We ran DFT-LDA on CaIrO3-type magnesium metagermanate and found that its electron effective mass is 0.29 electron masses. When Cu2ScAlO4 (copper scandium aluminum oxide) (space group R-3m, no. 166) (1 + 1 superlattice) is calculated with MS2, the electron effective mass is 0.62 electron masses. We ran WC on LaZnSi (lanthanum zinc silicide) (space group I41md, no. 109) and found that its density of states within about 0.4 eV of the Fermi level is 0.651 states/eV per atom. We ran RPA@r²SCAN on TaMoN (space group P4/nmm) and found that its formation energy is -0.83 eV per atom. When Mg3ZnSeSTe2 (space group Pm, no. 6) (2 + 2 superlattice) is calculated with r2SCAN meta-GGA, the formation energy is -1.12 eV per atom. When Ba3SrCa4Sn2Si2 (space group P1, no. 1) (2 + 2 superlattice) is calculated with DFT (PBEsol), the formation energy is -0.57 eV per atom. When Hf2CoIrNi2Si6 (space group R3m, no. 160) (1 + 1 superlattice) is calculated with PET-OMat-S (machine-learned potential), the elastic constant C44 is 26.13 GPa, the Poisson's ratio (Hill average) is 0.372, the longitudinal speed of sound in a polycrystal is 5.111 km/s, the transverse speed of sound in a polycrystal is 2.305 km/s and the elastic Debye temperature is 312.2 K. We ran rigid-ion Morse (force field) on rock salt strontia and found that its shear modulus (Hill average) is 41.56 GPa, its Young's modulus (Hill average) is 105.5 GPa, its elastic constant C11 is 171.5 GPa, its elastic constant C12 is 28.42 GPa, its elastic constant C44 is 28.41 GPa and its Poisson's ratio (Hill average) is 0.269. Measurements on it find a shear modulus of 58.7 GPa (300 K, Hill average of single-crystal elastic constants), a Young's modulus of 143 GPa (cubic, polycrystal, 293 K, isotropic average from single-crystal data), a C11 of 160.1 GPa (rock salt, single crystal), a C12 of 45 GPa (ultrasonic pulse-echo), a C44 of 55.6 GPa (rocksalt) and a Poisson's ratio of 0.21.